Calculated properties

According to DFT-r2SCAN, hexagonal SrAlPO (#186) has a calculated band gap of 2.74 eV.

According to DFT-r2SCAN, tetragonal Rb2ScCl5 (#123) has an electronic permittivity by r2SCAN of 2.59.

According to PET-MAD, by heating in classical dynamics, orthorhombic TaO(AsO4) (#36) (temperature: 1200) has a temperature of its mean structure's first change of symmetry in dynamics under a universal potential of 112 K.

According to DFT-PBEsol, hexagonal Mn2Ni3Ge3 (#193) has a formation energy of -0.16 eV/atom.

According to DFT-r2SCAN, tetragonal MgP2H4 (#115) has a formation energy of -0.21 eV/atom.

According to r²SCAN+rVV10, Ca3YSb3 (Cc) has a formation energy of -1.30 eV/atom.

At the DFT-r2SCAN level, tetragonal Ti3W15In2 (#123) (spin polarisation off) shows a shear modulus of 119 GPa and a Young's modulus of 302 GPa.

At the r²SCAN+rVV10 level, DyB3O6 (P21/c) shows a density of 4.14 g/cm³ and an energy above competing phases of 136 meV/atom.

At the r²SCAN+U level, orthorhombic Fe3O2F5 (#20) shows a formation energy of -2.28 eV/atom.

According to DFT-PBE, cubic Yb4Bi3 (#220) has a formation energy of -0.82 eV/atom.

According to DFT-HSE06, monoclinic HfSnO4 (#13) has a formation energy of -2.63 eV/atom.

According to r²SCAN+U, orthorhombic FeO (#63) has a net magnetic moment of 0.00 μB/atom.

According to DFT-PBE, rhombohedral Ce2Pt8Zn9 (#166) has a density of 12.88 g/cm³, an energy above competing phases of 93 meV/atom, a cohesive energy of 3.87 eV/atom and a states at Fermi level of 0.78 per eV per atom.

According to DFT-HSE06, monoclinic Bi2SiO5 (#15) has a calculated least direct gap of 3.76 eV.

According to r²SCAN+rVV10, BaZrSe3 (Cmcm) has a density of 5.64 g/cm³, an energy above competing phases of 32 meV/atom and a cohesive energy of 5.18 eV/atom.

At the DFT-r2SCAN level, tetragonal CoCl2·2H2O (#119) shows a net magnetic moment of 0.00 μB/atom. Measurements on CoH4(ClO)2 (C2/m) find a saturation moment per atom of 0.3333 μB (in a saturating field, 4 K, magnetization).

According to DD-r²SCANH with spin-orbit coupling, orthorhombic BaLu2O4 (#63) has a calculated band gap of 5.42 eV.

According to DFT-r2SCAN, K2FeSiO4 (Pc) has a net magnetic moment of 0.00 μB/atom.

According to DFT-PBE, CsCl-type MnHg (#221) has a largest atomic moment of 3.87 μB, a magnetisation of 0.00 T, a size of the spin polarisation at Fermi level of 0.0 % and a lead of parallel spins over the best other order of -102 meV per magnetic atom. Experiment gives it an ordered moment of 3.7 μB (powder, for Mn, neutron diffraction).

At the DFT-r2SCAN level, tetragonal SiHS (#80) shows a formation energy of -0.36 eV/atom.

According to DFT-HSE06, orthorhombic Ba2Ge (#62) has a calculated least direct gap of 0.30 eV.

At the r²SCAN+rVV10 level, orthorhombic PuSeI (#59) shows a density of 6.72 g/cm³, an energy above competing phases of 42 meV/atom and a cohesive energy of 4.28 eV/atom.

According to DFT-r2SCAN, tetragonal Na2CaSiO4 (#82) has a density of 2.61 g/cm³, an energy above competing phases of 66 meV/atom and a cohesive energy of 5.20 eV/atom. In the lab, Na2CaSiO4 (isometric, P213) shows a density of 2.79 g/cm³.

At the r²SCAN+D4 level, rhombohedral (PH3S)(PH3Se) (#160) shows a net magnetic moment of 0.00 μB/atom.